Calculated properties

Q: What does GGA-PBEsol give for Ga2AuAgS4 (space group P2221, no. 17) (2/2 superlattice)?
A: The density is 5.612 g/cm³, the mean distance to the nearest neighbour is 2.351 Å, the lattice constant a is 5.630 Å, the lattice constant b is 10.65 Å, the lattice constant c is 5.650 Å and the mean distance from Ag to its 4 nearest neighbours is 2.495 Å.

In experiments on Al2Np (Fd-3m), the ordered moment is 1.5 μB (polycrystal, for Np, neutron diffraction).
Task: estimate the HSE12s result for Al2Np (space group P6/mmm, no. 191).
Answer: density of states within about 0.4 eV of the Fermi level 0.496 states/eV per atom, spin polarisation near the Fermi level 9.87 % and largest spin moment on one atom 3.849 μB